{"compound": "Ba3Ga(BO3)3", "space_group": "R-3", "method": "r²SCAN", "atomic volume [Å3/atom]": 13}
{"compound": "Na2Pb2Ge2O7", "space_group": "P-3", "method": "r²SCAN", "atomic volume [Å3/atom]": 15}
{"compound": "LuCu6O8", "space_group": "Fm-3m", "method": "r2SCAN+U", "atomic volume [Å3/atom]": 13}
{"compound": "Li3Ga(BO3)2", "space_group": "P-1", "method": "r²SCAN", "atomic volume [Å3/atom]": 10, "experiment": "volume = 9.46 Å³/atom (diffraction)"}
{"compound": "Ge3Se2S", "space_group": "P3m1", "method": "r2SCAN+rVV10", "atomic volume [Å3/atom]": 22}
{"compound": "La3Ag4Sn4", "space_group": "Immm", "system": "ISPIN = 1", "method": "r²SCAN", "atomic volume [Å3/atom]": 25}
{"compound": "Sr5Nb4O15", "space_group": "P-3c1", "method": "r²SCAN", "atomic volume [Å3/atom]": 13, "experiment": "volume = 13.30 Å³/atom (293 K, diffraction)"}
{"compound": "MgNi4O5(O2)2", "space_group": "P2/c", "method": "r2SCAN+U", "atomic volume [Å3/atom]": 13}